CaSc2Pd2 (P4/mbm) was studied in r²SCAN, where its a equals 7.884 Å, its lattice parameter c equals 3.408 Å, its calculated density equals 5.375 g/cm3, its average nearest-neighbor distance ⟨dNN⟩ equals 2.866 Å and its minimum interatomic distance equals 2.821 Å.
KAs (P212121) was studied in HSE, where its a equals 6.444 Å, its length of lattice vector b equals 6.767 Å, its lattice parameter c equals 11.69 Å, its calculated density equals 2.972 g/cm3, its average nearest-neighbor distance ⟨dNN⟩ equals 2.894 Å and its minimum interatomic distance equals 2.476 Å. As measured, it has a = 6.617, b = 6.888, c = 11.973 Å (diffraction, on the paper's own axes).
Within HSE, Bi2HgRb2Cs2 (R-3m, No. 166) is found to have an a of 11.24 Å, a length of lattice vector b of 6.491 Å, a lattice parameter c of 11.40 Å, a calculated density of 4.462 g/cm3, an average nearest-neighbor distance ⟨dNN⟩ of 3.424 Å and a mean nearest-neighbour (NN) distance of mercury for a coordination number of 2 of 2.753 Å.
Within r²SCAN, palladium-site antimony (site 1 of 2) in NiPd3Se4 (P4_2/m, No. 84) (1 in every 12 substituted) is found to have an a of 6.796 Å, a lattice parameter c of 6.901 Å, an average bond length at the dopant site (4 nearest neighbors) of 2.737 Å and a change in average atomic volume of 2.687 %.
Within r²SCAN, AlPdBaSi2 (I-4m2, No. 119) is found to have an a of 4.329 Å and a lattice parameter c of 10.74 Å.
Within r²SCAN, Al2CuRh (Fm-3m, No. 225) is found to have an a of 5.948 Å.
Within r²SCAN, ordered Hf0.5Zr0.5Au (P4mm, No. 99) is found to have an a of 3.518 Å and a lattice parameter c of 6.335 Å.
Within r²SCAN, Sc substituting for Sn in Cu2ZnSnSe4 (I-42m) (1 in 4) is found to have an a of 5.682 Å, a lattice parameter c of 11.42 Å, an average bond length at the dopant site (4 nearest neighbors) of 2.569 Å and a change in average atomic volume of -0.297 %.
Within r²SCAN, Sb substituting for Ir in LaIrSiN (P4/nmm) (1 in 8) is found to have an a of 4.013 Å, a lattice parameter c of 8.349 Å, an average bond length at the dopant site (4 nearest neighbors) of 2.587 Å and a change in average atomic volume of 1.343 %.
A nanosheet of ordered BiSbS1.5Se1.5 was studied in HSE, where its a equals 3.974 Å, its length of lattice vector b equals 11.19 Å and its thickness between the outermost atoms equals 5.093 Å.
Cd substituting for In (next to 4 Sb) in In2Al2AsSb3 (Pm) (1 in 8) was studied in r²SCAN, where its a equals 7.235 Å, its length of lattice vector b equals 4.336 Å, its lattice parameter c equals 7.688 Å, its average bond length at the dopant site (4 nearest neighbors) equals 2.768 Å and its change in average atomic volume equals -0.425 %.
Cobalt-site manganese in Al2AgCo (I-4m2, No. 119) (1 in every 9 substituted) was studied in GGA-PBEsol, where its a equals 3.664 Å, its lattice parameter c equals 8.166 Å, its average bond length at the dopant site (12 nearest neighbors) equals 2.723 Å and its change in average atomic volume equals 0.753 %.